compound  space group  case  method  remark  volume per atom [Å³ per atom]  experimental value
Cd$_{3}$MgSeTe$_{3}$  R3m  -  PBEsol  -  32.2  -
GeSSeSn  Cm  -  HSE06  doubtful: it relaxed to a cell whose proportions differ from the given one's by over 8%  25.2  -
Cu$_{2}$LiS$_{3}$SeV  Cm  -  r²SCAN  -  21.9  -
Ba$_{3}$O$_{9}$Sc$_{4}$  R$\bar{3}$  -  r²SCAN+rVV10  -  14.3  -
15R-SiC  R3m  -  GFN1-xTB (tight binding)  -  11.3  SiC (P3m1): volume = 10.34 Å³/atom (diffraction)
Ir$_{3}$Mg  Imm2  under 6 GPa pressure  r²SCAN  -  14.1  -
MoTa$_{2}$W$_{2}$  C2/m  -  r²SCAN  -  16.5  -
Al$_{3}$As$_{2}$GaP$_{2}$  Cmm2  -  PET-OMAD-S (machine-learned potential)  -  21.6  -
As$_{2}$Hg$_{3}$I$_{2}$  C2/m  under 1 GPa pressure  HSE06+D3(BJ)  -  28.7  -
Sn2Ge4SiC  Fmm2  +2.4% uniaxial strain along [001]  vdW-DF2  -  25.2  -
AsF$_{6}$Na  R$\bar{3}$  -  PBEsol  -  14.2  -
B2Si3GeP2  C2  -  MS-PBEl  -  15.7  -
NbPdGa  P63/mmc  -  PBEsol  -  15.4  -
SrRu2Ge2  I4/mmm  -  r²SCAN+D3(BJ)  -  18.9  -
IrPtSi$_{2}$  Pmc2$_{1}$  -  PET-OMat-S (machine-learned potential)  -  14.9  -
CuPS3  P42/mnm  -  LDA  -  19.4  -
C$_{4}$Ti$_{7}$V  R3m  -  MACE-MPA-0 (machine-learned potential)  -  13.0  -
SbScSe  P4/nmm  uniaxial strain ∥ [001]: +1.5%  r²SCAN+SOC  -  24.6  -
Cd$_{3}$MoN$_{4}$  Pmn2$_{1}$  -  PET-OMat-S (machine-learned potential)  -  15.7  -
TiCuAl2  P4/mmm  -  LDA  -  13.9  -
IrPdCuGa  F-43m  -  r²SCAN  -  13.5  -
HgMgS$_{2}$  R$\bar{3}$m  under 2 GPa pressure  r²SCAN  -  23.1  -
Al$_{3}$As$_{2}$N  I$\bar{4}$m2  uniaxial strain ∥ [110]: +0.75%  PET-OMat-S (machine-learned potential)  -  18.2  -
MoSi$_{2}$V$_{2}$  P4/mbm  -  rSCAN  -  13.5  -